Simulation summary

DFT-r2SCAN gives Ag$_{2}$CuSn in Pmn2$_{1}$ a computed electronic band gap of 0.0 eV.
DFT-PBEsol gives TiNF in F-43m a ΔH$_{f}$ of -1.9 eV atom⁻¹.
DFT-PBEsol gives MgHfTiO5 in Amm2 (-2% biaxial strain in the (100) plane) an E$_{strain}$ of 11.29 meV per atom and an average in-plane stress (σ$_{xx}$ + σ$_{yy}$)/2 (tensile > 0) of -7.551 GPa.
MEAM (force field) predicts that rocksalt TiN (+3% (110) biaxial strain) has a volume of 10 Å3/atom. Experiment gives unstrained TiN (Fm-3m) a volume of 9.51 Å³/atom (diffraction).
DFT-r2SCAN gives PdAg2Cu3Sn2 in Pm a density of electronic states g(E) within roughly 0.2 eV on either side of the Fermi level of 0.289 states/eV per atom.
DFT-PBEsol gives Ca$_{2}$F$_{3}$Cl in R3m (4 GPa) an electron effective mass m* of 0.57 m₀.
DFT-PBE gives HfSi$_{2}$O$_{6}$ in C222 (remark: doubtful) a harmonic average of the effective mass of holes over crystal directions of 1.998 m₀.
SevenNet-0 (machine-learned potential) gives Pb$_{2}$SnTiS$_{6}$ in Pmm2 a ΔH$_{f}$ of -0.6 eV atom⁻¹.
PBE+D3 predicts that InAlN2 in P3m1 (+2% biaxial strain in the (10-10) plane) has an E$_{strain}$ of 9.493 meV per atom and an average in-plane stress (σ$_{xx}$ + σ$_{yy}$)/2 (tensile > 0) of 5.943 GPa.
DFT-PBE predicts that ZrN in Fm-3m (at the lattice parameters of TiN) has a density of electronic states g(E) within roughly 0.2 eV on either side of the Fermi level of 0.266 states/eV per atom and a mean magnitude of the group velocity on the Fermi surface of 11.95 10⁵ m/s.
DFT-PBE predicts that Pb2ZrHfO6 in Pmm2 (-0.8% uniaxial strain along [001]) has a distance from oxygen to the furthest atom in its first coordination sphere of 2.116 Å and an average Poisson strain of 0.224 %.
PET-MAD-S 1.6 (machine-learned potential) gives In$_{2}$GaSb$_{3}$ in Imm2 a ΔH$_{f}$ of -0.2 eV atom⁻¹.